{"compound": "ordered Si0.5Ge0.5", "space_group": "Cm", "system": "boron atom occupying a silicon lattice site (BSi) (site 4 of 5), 1 of 15 replaced", "method": "rev-vdW-DF2", "remark": "doubtful", "calculated widest gap near the Fermi level [eV]": 0.550, "measured": "Si0.5Ge0.5 (alloy, amorphous): optical gap 1.43 eV (film, hydrogenated a-Si,Ge:H, about 50 at.% Ge, magnetron sputtered, Tauc plot)"}
{"compound": "Ru2 Si2 Y1", "space_group": "I4/mmm", "system": "neutral yttrium vacancy defect (VY), 25 atoms/cell", "method": "PBEsol", "density of states within about 0.4 eV of the Fermi level [states/eV per atom]": 0.522}
{"compound": "Ge1 O4 Ti1", "space_group": "P-42_1m", "system": "neutral germanium vacancy defect (VGe), vs. pure elements, 24 atoms/cell", "method": "LAK", "remark": "doubtful: it includes the strain energy of another functional's geometry", "defect formation energy [eV]": 11.36}
{"compound": "NaH", "space_group": "Fm-3m", "system": "(110) surface, 11.9 Å film", "method": "r2SCAN+D3(BJ)", "remark": "doubtful: it includes the strain energy of another functional's geometry", "surface energy [J/m²]": 0.65}
{"compound": "ferroelectric LN", "space_group": "R3c", "system": "neutral lithium vacancy defect (VLi), vs. pure elements, 40 atoms/cell", "method": "PBEsol", "defect formation energy [eV]": 5.21}
{"compound": "F10 Na1 Sb3", "space_group": "P6_3", "system": "lead atom occupying an antimony lattice site (PbSb), 1 of 6 replaced", "method": "PBEsol", "calculated widest gap near the Fermi level [eV]": 3.707, "calculated gap between filled and empty levels [eV]": 0.441, "measured": "undoped F10 Na1 Sb3 (P63): optical gap 5.0 eV (at an unstated temperature)"}
{"compound": "Ba2Ag2CS", "space_group": "P-6m2", "system": "(11-20) surface, 8.5 Å film", "method": "PBEsol", "surface energy [J/m²]": 0.62}
{"compound": "molybdenum trifluoride (MoF3)", "space_group": "R-3c", "method": "rev-vdW-DF2", "largest spin moment on one atom [μB]": 2.423, "measured": "ordered moment 3 μB (distorted ReO3 type, for Mo)"}
{"compound": "demicheleite-(I) (BiSI)", "space_group": "Pnma", "method": "PBEsol", "remark": "doubtful", "hole mass (harmonic mean over directions) [m_e]": 0.797}
{"compound": "2H-tin(IV) sulfide", "method": "PBE+D3(BJ)", "mean electron mass [electron masses]": 0.38}
{"compound": "LiAlS2", "space_group": "R3m", "method": "rSCAN", "calculated widest gap near the Fermi level [eV]": 2.181, "calculated gap between filled and empty levels [eV]": 2.181}
{"compound": "ordered Sn0.25Si0.25Ge0.5O2", "space_group": "C2", "method": "r2SCAN", "mean distance from Si to its 4 nearest neighbours [Å]": 1.622, "mean distance from Ge to its 4 nearest neighbours [Å]": 1.743}
{"compound": "Co6 Ta1 W1", "space_group": "P-6m2", "method": "PBE", "lattice constant a [Å]": 5.134, "lattice constant c [Å]": 4.124}
{"compound": "V", "space_group": "Im-3m", "system": "(311) surface, 5.0 Å film", "method": "PET-OMat-S (machine-learned potential)", "surface energy [J/m²]": 2.66, "measured": "V (bcc, Im-3m): mean surface energy 2.5 J/m²"}
{"compound": "Ir1 Pt1", "system": "(010) surface slab, approximately 8 Å thick, with Co on the outermost Ir sites", "method": "LDA (VWN)", "calculated band gap [eV]": 0.00}
{"compound": "Hf1 Pd1 Si1", "space_group": "Pnma", "system": "(0 1 0) face, 5.8 Å slab", "method": "PBE", "mean distance to the nearest neighbour [Å]": 2.548, "distance between the film's outermost nuclei [Å]": 4.083, "shortest distance between two atoms [Å]": 2.386}